Computed values

Compound, Symmetry, System, Theory, Remark, Result, lab value
ordered In₀.₅Ga₀.₅S, P6₃mc, -, r²SCAN+rVV10, -, electron effective mass 0.20 electron masses, -
sodium azide (NaN₃), C2/m, P = 1.5 GPa, PBEsol, -, lowest optical phonon at the zone centre (negative if imaginary) 139.1 cm⁻¹; mean electronic relative permittivity 2.498; long-wavelength refractive index (mean over directions) 1.580, "NaN3 (R-3m) at ambient pressure: electronic permittivity = 2.2, refractive index = 1.52 (along c)"
rock-salt RbBr, Fm-3m, +3% biaxial strain in the (110) plane, r²SCAN, -, hole mass (harmonic mean over directions) 1.670 m_e, -
CdZnTe2, R3m, -1% biaxial strain in the (0001) plane, bond-order (force field), -, lowest optical phonon at the zone centre (negative if imaginary) 61.75 cm⁻¹, -
RuPd₂NiGe₂, P-4m2, "+1% (001) biaxial strain, out-of-plane dimension fixed", PBEsol, -, calculated band gap 0.00 eV, -
InGaNSb, Pmm2, -, PBE, -, volume 21.8 Å³ per atom, -
Y₂GeMoS₈, I-4m2, (001) in-plane biaxial strain of -3%, PBEsol, -, strain normal to the (001) plane 1.954 %, -
InGa2AlP4, Cm, -, GFN1-xTB (tight binding), -, volume 22.9 Å³ per atom, -
NiBi₂Te₄, -, sheet, WC, -, work function 4.38 eV, -
MnAg, R-3m, in the MnCu lattice, LDA (VWN), -, density of states within about 0.2 eV of the Fermi level 1.231 states/eV per atom; mean Fermi velocity 3.369 10⁵ m/s; largest spin moment on one atom 0.000 μB, -
NbRuO₄, Cmmm, (010) in-plane biaxial strain of +1%, r²SCAN, doubtful, energy relative to the unstrained cell 4.258 meV/atom, -
PdPt₂Ni₂, Imm2, -, r²SCAN+rVV10, doubtful: it includes the strain energy of another functional's geometry, formation energy -0.03 eV per atom, -
ZrSi₇C₈, P3m1, -, GFN1-xTB (tight binding), -, calculated band gap 0.60 eV, -
CrNbS₄, Cmmm, ferromagnetic order, r²SCAN, -, density of states within about 0.4 eV of the Fermi level 0.355 states/eV per atom; spin polarisation near the Fermi level 51.32 %; largest spin moment on one atom 2.653 μB, -
Sb₂GaP₂As, Imm2, in the In₂GaP₂As lattice, PBE, -, mean distance to the nearest neighbour 2.495 Å; mean distance from the Sb site to its 4 nearest neighbours 2.643 Å, -
Ni2InSb, P21, at 4 GPa, PBE, -, longest distance from In to its first shell of neighbours 3.229 Å; change in volume -3.869 %, -
B₂NAs, P-6m2, -, rev-vdW-DF2, -, electron effective mass 0.34 electron masses, -
AuIn₄, C2/m, (100) in-plane biaxial strain of -1%, PET-OMAD-S (machine-learned potential), -, volume 23.9 Å³ per atom, -
HfWSi4, C2/m, -, WC, doubtful: it includes the strain energy of another functional's geometry, formation energy -0.40 eV per atom, -
Au4NBr, I-4m2, -, PET-MAD-S 1.6 (machine-learned potential), -, volume 19.1 Å³ per atom, -
dihafnium sulfide (Hf₂S), P6₃/mmc, (11-20) in-plane biaxial strain of +0.75%, PBE, -, lattice constant a 3.396 Å; lattice constant c 11.88 Å; density 10.97 g/cm³; mean distance to the nearest neighbour 2.637 Å; shortest distance from Hf to its first shell of neighbours 2.637 Å; longest distance from Hf to its first shell of neighbours 2.643 Å, "unstrained Hf2S (P63/mmc): density = 11 g/cm³ (x-ray); unstrained Hf2S (anti-2Ha-NbS2 type, P63/mmc): a = 3.37, c = 11.79 Å"
ordered ScGa₀.₅Al₀.₅O₃, Cm, "+3.6% (100) biaxial strain, out-of-plane dimension fixed", PBEsol, doubtful, hole mass (harmonic mean over directions) 2.574 m_e, -
lead(II) bromide (PbBr₂), Cmce, (001) in-plane biaxial strain of +0.5%, HSE06, -, calculated band gap 3.39 eV, "unstrained PbBr2 (Pnma): band gap = 4.1 eV (8 K, two-photon excitation spectroscopy)"
rutile TaO2, P42/mnm, -, LDA, -, density 10.30 g/cm³; mean distance to the nearest neighbour 1.997 Å; lattice constant a 4.915 Å; lattice constant c 2.842 Å; mean distance from the Ta site to its 6 nearest neighbours 2.033 Å, "density = 10 g/cm³ (tetragonal, 298 K), a = 4.71, c = 3.06 Å (rutile)"